Simulation summary

Calculations on double perovskite strontium aluminum tantalate (Fm-3m) with r2SCAN+rVV10 yield a volume per atom of 11.7 A^3/atom.
With HSE06+D3(BJ), we obtain for TaS2 (R-3m) (-2.4% biaxial strain in the (0001) plane) a volume per atom of 17.7 A^3/atom. Experiment gives unstrained TaS2 (Fmm2) a volume of 35.06 Å³/atom (diffraction).
With GGA-PBEsol, we obtain for LaYMn2Ru2P4 (C222) a volume per atom of 15.3 A^3/atom.
With r2SCAN+D3(BJ), we obtain for VCdBr4 (C2/m) a volume per atom of 27.3 A^3/atom.
With MS2, we obtain for Ge2Si (P-3m1) (-1.5% (0001) biaxial strain) a volume per atom of 21.3 A^3/atom.
Calculations on MnCo2Sn (Fm-3m) (+1.5% (001) biaxial strain) with GGA-PBEsol yield a volume per atom of 13.0 A^3/atom. Measurements on unstrained MnCo2Sn (Fm-3m) find a volume of 13.57 Å³/atom (diffraction).
Calculations on Sr2Ru4Si2AsP (Amm2) with r²SCAN yield a volume per atom of 18.4 A^3/atom.
With r2SCAN0, we obtain for PbHg2ZnTe4 (P3m1) a volume per atom of 35.6 A^3/atom.
With MACE-MPA-0 (machine-learned potential), we obtain for ZnLaYAl (F-43m) a volume per atom of 25.2 A^3/atom.
With HSE, we obtain for Nb2Pt (I4/mcm) a volume per atom of 17.5 A^3/atom.
Calculations on MgCu6In (P-6m2) with GGA-PBEsol yield a volume per atom of 13.2 A^3/atom.
Calculations on Pb3Ge3S2Se2Te2 (Cm) with optB88-vdW yield a volume per atom of 28.5 A^3/atom.
Calculations on CdAu2Al (P4/mmm) with PET-OMat-S (machine-learned potential) yield a volume per atom of 18.0 A^3/atom.
With r²SCAN, we obtain for LaPd5Al2 (I4/mmm) a volume per atom of 16.5 A^3/atom.
With HSE, we obtain for YAgF4 (P4/mmm) a volume per atom of 14.5 A^3/atom.
With PET-OMat-S (machine-learned potential), we obtain for tetragonal SiS2 (I-42d) (+0.5% uniaxial strain along [100]) a volume per atom of 23.4 A^3/atom. When unstrained SiS2 (I-42d) is measured, the volume is 21.34 Å³/atom (diffraction).